Ta₂Se in #129 by rev-vdW-DF2 => formation energy from the elements -0.4 eV atom⁻¹
In₆P₃AsSb₂ in #156 by HISS => computed E_gap 0.4 eV
InAgLaSr in #216 by GGA-PBEsol (remark: without LO-TO splitting) => ω_max(Γ) 124 cm^-1
PbMg₂SiP₄ in #82 by r²SCAN => CBM effective mass 0.36 m₀
Ir₂ZnS₄ in #227 by r²SCAN (remark: without LO-TO splitting) => ω_max(Γ) 404 cm^-1
IrKS₂ in #160, -1.5% uniaxial strain along [0001] by GW (G0W0@HSE06) => computed minimum vertical band gap 2.619 eV
Ru5Rh3 in Amm2 by BEEF-vdW => N(E) within ~0.2 eV of E_F 1.107 states/eV per atom
MgCu₂GeSSe₃ in #8, at 2 GPa by PET-OMat-S (machine-learned potential) (remark: without LO-TO splitting) => ω_max(Γ) 337 cm^-1
AgLiO₂ in #15 by r²SCAN => lowest zone-center optical phonon frequency (negative if imaginary) 102.4 cm^-1
ordered BBr₀.₅I₂.₅ in #6, at 6 GPa by rVV10 => lowest zone-center optical phonon frequency (negative if imaginary) 50.41 cm^-1
Zn₃MgS₃Te in #31 by HSE06 => ρ 4.056 g/cm^3, nearest-neighbor distance averaged over all atoms 2.407 Å, unit-cell edge length a 8.048 Å, b lattice parameter 6.892 Å, cell parameter along the c axis 6.558 Å, Zn-site bond length averaged over the 4 nearest neighbours 2.434 Å
Ar in #223, at 3 GPa by LDA (VWN) => computed E_gap 8.1 eV; vs observed: Ar (Fm-3m) at ambient pressure: band gap 14.2 eV (exciton series limit in absorption and reflection)
Ga₃CdCa in #22 by r²SCAN => unit-cell edge length a 6.092 Å, b lattice parameter 6.093 Å, cell parameter along the c axis 11.24 Å, ρ 5.757 g/cm^3, nearest-neighbor distance averaged over all atoms 2.704 Å, average nearest-neighbor distance around Cd (CN = 4) 2.677 Å
Ti₂HfC₂N in #156 by HSE12+SOC => computed E_gap 0.0 eV
LiNbO3-type TiZnO₃ in #161, -0.8% uniaxial strain along [1-100] by r²SCAN => unit-cell edge length a 5.057 Å, cell parameter along the c axis 13.78 Å, ρ 5.235 g/cm^3, nearest-neighbor distance averaged over all atoms 1.886 Å, minimum first-shell distance around O 1.852 Å, d_max from O to its first coordination shell 2.251 Å; vs observed: unstrained TiZnO3 (LiNbO3 type, R3c): a = 5.095, c = 13.718 Å; unstrained TiZnO3 (R-3): density 5.12 g/cm³ (298 K)
Hf2TiSSe5 in P3m1 by LDA => N(E) within ~0.2 eV of E_F 0.146 states/eV per atom